Calculated properties

- intermetallic YLu2Sc3Pd6 [Immm], +1% strain applied along the [001] axis: r2SCAN meta-GGA lattice constant a 4.751 Å, lattice constant b 6.721 Å, lattice constant c 14.46 Å, density 8.716 g/cm³, mean distance to the nearest neighbour 2.892 Å, shortest distance from Y to its first shell of neighbours 2.943 Å
- CsNiO2 (cesium nickel oxide) [Cmcm], spin-unpolarized: r2SCAN meta-GGA lattice constant a 5.332 Å, lattice constant b 12.12 Å, lattice constant c 5.385 Å, density 4.267 g/cm³, mean distance to the nearest neighbour 2.099 Å
- Cs2TlInCl6 (cesium thallium indium chloride) [P4/mmm]: r2SCAN meta-GGA lattice constant a 5.537 Å, lattice constant c 10.91 Å, density 3.962 g/cm³, mean distance to the nearest neighbour 2.870 Å
- AgCuZnGeTe4 [I-4], (001) plane strained biaxially by +1%: r2SCAN meta-GGA lattice constant a 6.190 Å, lattice constant c 12.13 Å, density 5.858 g/cm³, mean distance to the nearest neighbour 2.611 Å, shortest distance from Cu to its first shell of neighbours 2.558 Å, longest distance from Cu to its first shell of neighbours 2.558 Å
- chromium(III) oxychloride, two-dimensional crystal, uniaxial strain εyy = +1%, y in-plane and ⊥ shortest lattice vector: r2SCAN meta-GGA lattice constant a 3.185 Å, lattice constant b 3.907 Å, mean distance to the nearest neighbour 2.107 Å, height between the outermost atoms 5.063 Å, shortest distance from Cl to its first shell of neighbours 2.325 Å, longest distance from Cl to its first shell of neighbours 2.325 Å
- pyrite-type GeN2 [Pa-3]: r2SCAN meta-GGA lattice constant a 4.683 Å, density 6.509 g/cm³, mean distance to the nearest neighbour 1.641 Å; vs experimental value: a = 4.67 Å
- oxygen [P4_2/mnm]: r2SCAN+D3(BJ) (remark: doubtful) lattice constant a 4.441 Å, mean distance to the nearest neighbour 1.222 Å
- Ba6IrO (barium iridium oxide) [P-31m]: r2SCAN meta-GGA lattice constant a 7.760 Å, lattice constant c 7.417 Å, density 4.431 g/cm³, mean distance to the nearest neighbour 2.840 Å